Computed values

crystal & symmetry & system & measured & functional & volume [Å³/atom] \\
\hline
trigonal Cd2OTe & P3m1 & under an applied pressure of 1 GPa & - & PBE & 24.9 \\
Ga2AlBN4 & P3m1 & at 8 GPa & - & PET-OMAD-S (machine-learned potential) & 9.5 \\
monoclinic ordered Ta0.25Nb0.75P & C2 & uniaxial strain ε = -1% along [100] & - & rev-vdW-DF2 & 15.9 \\
trigonal ScLuY2O6 & P3m1 & ordered P3m1 structure with 40% unlike-atom pairs & - & PBE & 12.9 \\
TiMo3S4Se4 & Pmm2 & +1% biaxial strain in the (010) plane & - & r²SCAN+rVV10 & 19.9 \\
Pt & Fm-3m & - & volume 15.09 Å³/atom (diffraction) & AM05 & 14.9 \\
Ga4AsSb3 & P3m1 & - & - & PBE & 28.4 \\
tetragonal silicon(IV) sulfide & I-42d & ε_biax = -0.75% in the (001) plane & unstrained SiS2 (I-42d): volume 21.34 Å³/atom (diffraction) & LDA & 20.6 \\